mTASK predicts that a (11-20) slab of BaAlSnH (space group P3m1) (11.4 Å thick layer) has a computed bandgap energy of 1.29 eV. DFT (PBEsol) gives a (101) slab of Ga2Te5 (space group I4/m) (5.1 Å thick layer) an IP of 5.21 eV. HSE06 hybrid DFT predicts that the (110) surface of Mo2C (space group Pbcn) (11.1 Å film) has a near-Fermi-level density of states (DOS, window half-width ≈ 0.2 eV) of 0.418 states/eV per atom. r2SCAN meta-GGA predicts that a (11-20) slab of RbHS (space group R3m) (7.7 Å thick layer) has an E_vac − E_CBM of 1.26 eV. DFT (PBEsol) predicts that a (010) slab of CrPtNi3 (space group C2/m) (7.2 Å thick layer) has a computed bandgap energy of 0.00 eV. r2SCAN meta-GGA gives a Va_O[0] center (4-fold site) in CaH2O2-II (cell size N_atoms = 40) a computed largest gap near EF of 5.005 eV and a computed energy gap between occupied and unoccupied states of 5.005 eV. HSE06 hybrid DFT gives Sb substituting for Sn in Sr2SnO4 (space group Pbam) (1 in 4) a computed largest gap near EF of 3.305 eV and a computed energy gap between occupied and unoccupied states of 0.000 eV. Experiment gives undoped Sr2SnO4 (Cmce) an optical gap of 4.6 eV (roughly, at an unstated temperature, by optical absorption). DFT (PBEsol) predicts that a neutral H interstitial in Sc4GaAl3N8 (space group Cm) (32-atom cell) has a computed largest gap near EF of 1.857 eV and a computed energy gap between occupied and unoccupied states of 0.000 eV. DFT (PBEsol) gives a slab model of the (110) surface of GaGe2Bi (about 8 Å thick, with tin in place of the outermost bismuth) an average nearest-neighbor distance of 2.528 Å, a geometric thickness (center to center of the outermost atoms) of 7.347 Å and a minimum distance d_min from a substitution site to any atom in the rest of the slab of 2.609 Å. DFT-LDA gives Ge4SSe3 (space group Pm) (remark: doubtful: it includes the strain energy of another functional's geometry) an E_f of -0.23 eV/atom. r2SCAN+D3(BJ)-ATM predicts that a Mg_Ge center in eulytine-type Bi4Ge3O12 (on 1 of 6 sublattice sites) has a net spin magnetic moment per cell of 2 Bohr magnetons and a maximum local spin moment of 0.145 Bohr magnetons. BEEF-vdW gives tetragonal NaBH4 (space group P42/nmc) an E_f of -0.32 eV/atom. In the lab, NaBH4 (Fm-3m) shows a formation enthalpy of -188.6 kJ/mol (298 K). PET-MAD-S 1.6 (machine-learned potential) predicts that Pd4AsN7 (space group R3) has a volume of 12.1 A^3/atom. r2SCAN meta-GGA gives TiIrPdCu (space group F-43m) a near-Fermi-level density of states (DOS, window half-width ≈ 0.2 eV) of 0.299 states/eV per atom and a Fermi velocity averaged over the Fermi surface of 4.187 10⁵ m/s. DFT (PBEsol) gives AuCu4Mg2Zn2 (space group Imm2) a volume of 13.9 A^3/atom. WC gives the (110) surface of Zr4NO (space group I41md) (5.4 Å film) (remark: doubtful: it includes the strain energy of another functional's geometry) a surface energy σ of 2.52 J/m².